Compound  Symmetry  System  Functional  Remark  Result  observed
Nb$_2$CSn MAX phase  -  neutral Nb$_{\mathrm{Sn}}$ defect, calculated in a cell of 32 atoms  r²SCAN+rVV10  -  DOS near E$_F$ (about ±0.4 eV) 0.468 states/eV per atom  -
WMoSe$_4$  P$\bar{6}$m2  Bi$_{\mathrm{W}}$ defect, 1-in-4 doping, with +2.4% equibiaxial strain parallel to (0001)  GFN1-xTB (tight binding)  doubtful: it relaxed to a cell whose proportions differ from the given one's by over 8%  computed occupied-unoccupied gap 0.000 eV  -
beta-LiPb  Pm$\bar{3}$m  -  GGA-PBE  -  DOS near E$_F$ (about ±0.2 eV) 0.341 states/eV per atom; avg. Fermi velocity v$_F$ 14.00 10⁵ m/s  -
MgO  -  (001)-cut slab, ≈8-Å-thick layer  LDA  -  IP 5.53 eV  -
In$_2$GaAlO$_6$  R3  neutral V$_{\mathrm{In}}$ defect (site 2 of 2), relative to the pure elements, supercell of 40 atoms  SevenNet-0 (machine-learned potential)  -  E$_f$ 6.89 eV  -
SrZn2Si2  Imm2  -  MACE-MPA-0 (machine-learned potential)  -  ΔH$_f$ -0.24 eV/atom  -
NiCu$_4$  -  (001)-cut slab, film thickness ~11 Å, {311}-oriented with respect to the parent cubic axes  WC  -  work function 4.54 eV  -
RhIrO$_4$(010) slab  Cmmm  film thickness 9.7 Å  SevenNet-0 (machine-learned potential)  -  specific surface energy 0.89 J/m²  -
Zr$_2$MoWO$_{10}$  Cm  N$_{\mathrm{O}}$ defect (site 7 of 8), doped with 10% nitrogen  GGA-PBE  -  computed widest gap in the density of states around E$_F$ 0.533 eV; computed occupied-unoccupied gap 0.533 eV  -
Sb$_2$STe$_2$  P1  neutral Sb$_{\mathrm{S}}$ defect (site 1 of 3), relative to the pure elements, supercell of 30 atoms  PBE+D3(BJ)  doubtful  E$_f$ 0.65 eV  -
alpha-quartz SiO2  P3221  (0001) surface, 5.5 Å film  non-SCC DFTB (tight binding)  -  specific surface energy 1.60 J/m²  SiO2 (quartz, P3121): mean surface energy 0.78 J/m² (powder)
rutile TiO2  P42/mnm  -  revPBE  -  computed minimum direct band gap 1.884 eV  smallest direct gap 3.2 eV (rutile)
R-MnO$_2$(001) slab  -  film thickness 9.2 Å  GGA-PBEsol  not the ground state  IP 6.48 eV  -
double perovskite Cs$_2$NaYF$_6$  -  S$_{\mathrm{F}}$ defect, doped with 8.33% sulfur  HSE06@PBE  -  computed widest gap in the density of states around E$_F$ 3.771 eV; computed occupied-unoccupied gap 1.799 eV; total magnetic moment per cell 1 μ_B; max. atomic spin moment m$_s$ 0.446 μ_B  -
TiCo$_6$Si$_2$Ge$_4$  P$\bar{6}$m2  -  GGA-PBEsol  -  cell volume per atom 12.1 Å³ per atom  -
HfW5N6  P-31m  (10-10) surface, 8.6 Å film  GGA-PBE  -  DOS near E$_F$ (about ±0.2 eV) 0.519 states/eV per atom  -
lonsdaleite-type Sn(0001) slab  -  7.6-Å-thick slab passivated with hydrogen  GGA-PBEsol  -  E$_{vac}$ − E$_{CBM}$ 4.41 eV  -
Rh  -  (0001)-cut slab, around 11 angstroms thick, outermost rhodium swapped out for cobalt  GGA-PBEsol  doubtful  DOS near E$_F$ (about ±0.2 eV) 1.577 states/eV per atom  -
molybdenite (MoS$_2$)  P6$_3$/mmc  -  GLLB-SC  -  computed widest gap in the density of states around E$_F$ 1.230 eV; computed occupied-unoccupied gap 1.230 eV  -
alpha-GeSe  Pnma  sheet, 4 layers  HSE06@PBE  -  IP 4.91 eV  GeSe (orthorhombic (GeS-type, Pnma)): ionisation energy 5.47 eV (photoemission)
ScAlO3  C2/m  -  MACE-MPA-0+D3(BJ) (machine-learned potential)  -  ΔH$_f$ -3.42 eV/atom  -
BN  -  sheet  r²SCAN+D4  -  IP 6.04 eV  -
GaSb-I(110) slab  -  film thickness 13.2 Å  PBE+D3  -  IP 4.50 eV  ionisation energy 4.76 eV (single crystal, (110) face, photoelectric threshold)
Cu2O  Pn-3m  (111) surface, 7.3 Å film  LDA  doubtful: it includes the strain energy of another functional's geometry  specific surface energy 1.39 J/m²  -